Calculated properties

When K2SrMgBi2 [P-4m2] is calculated with MACE-MPA-0 (machine-learned potential), the modulus of rigidity (Hill average) is 9.09 GPa, the polycrystalline Young's modulus (Hill) is 23.43 GPa, the elastic modulus C11 is 32.72 GPa, the elastic modulus C12 is 9.35 GPa, the elastic modulus C13 is 13.31 GPa and the elastic modulus C33 is 29.36 GPa.
We ran HSE06 on ordered Ga0.4Al0.6N [R3m, No. 160] (under biaxial strain of -3.6% in the (0001) plane, other dimensions fixed) and found that its calculated Eg (direct) is 4.581 eV. Measurements on Ga0.4Al0.6N (alloy, wurtzite, P63mc) find a band gap of 4.72 eV (film, 295 K, optical transmission).
When Au3 Hg2 In3 Te8 [P-4, No. 81] is calculated with LDA, the calculated band gap is 0.00 eV.
We ran evGW0@r2SCAN on Bi3 Br1 O4 [P4/mmm, No. 123] and found that its threshold energy for strong absorption (10 per micrometer) is 3.868 eV, its R(589 nm) is 18.50 %, its real part of the complex refractive index at 589 nm is 2.509, its 589 nm extinction coefficient is 0.000, its real part of the complex refractive index at 193 nm is 2.663 and its 193 nm extinction coefficient is 1.526.
When Cd2 S1 Se1 Te1 Zn1 [Cc, No. 9] is calculated with PBEsol, the effective mass of electrons is 0.09 mₑ.
We ran rev-vdW-DF2 on 4H-SnS2 [P6_3mc, No. 186] ((0001) plane strained biaxially by -1%) and found that its calculated band gap is 1.09 eV. Experiment gives unstrained SnS2 (4-layer polytype, P63mc) a band gap of 2.22 eV (optical absorption).
We ran LDA on Ge1 In1 S3 [P-31m, No. 162] and found that its direction-averaged hole mass mh (harmonic mean) is 0.596 mₑ.
When Be1 Hg1 Mn1 Te3 [Imm2, No. 44] is calculated with LDA (remark: not the ground state; doubtful: it includes the strain energy of another functional's geometry), the formation energy from the elements is 0.03 eV/atom.
We ran vdW-DF2 on S1 Sc2 Te2 [R-3m, No. 166] and found that its formation energy from the elements is -1.46 eV/atom.
When InSbTe4 [C2/m] is calculated with optB88-vdW, the formation energy from the elements is -0.15 eV/atom.
When H2 Se1 Sr2 [P-3m1, No. 164] is calculated with LDA, the lowest optical phonon frequency at Γ (imaginary shown as negative) is 102.2 cm⁻¹.
We ran PET-OMat-S+D3(BJ) (machine-learned potential) on B1 Cl3 [P6_3/m, No. 176] (at a pressure of 3 GPa) and found that its average volume per atom is 21.0 Å³/atom. Experimentally, B1 Cl3 (P63/m) at ambient pressure has a volume of 26.21 Å³/atom (diffraction).
When AlN [P42/mnm] is calculated with RPA@r2SCAN, the formation energy from the elements is -1.58 eV/atom. Measurements on AlN (hexagonal, P63mc) find a formation enthalpy of -318 kJ/mol (298.15 K).
We ran r2SCAN on Ga1 N4 Sc2 Y1 [Pmmm, No. 47] and found that its formation energy from the elements is -1.55 eV/atom.
When As1 Ge1 La2 Pd2 [P-6m2, No. 187] is calculated with rev-vdW-DF2, the average volume per atom is 23.0 Å³/atom.
We ran r2SCAN on CoNi3Si8 [Pm-3m] (-0.75% uniaxial strain along [110]) and found that its average DOS within approximately ±0.4 eV of the Fermi level is 0.139 states/eV per atom, its energy difference ΔE with respect to the unstrained lattice is 0.429 meV atom⁻¹ and its σ (uniaxial, tension positive) is -1.567 GPa.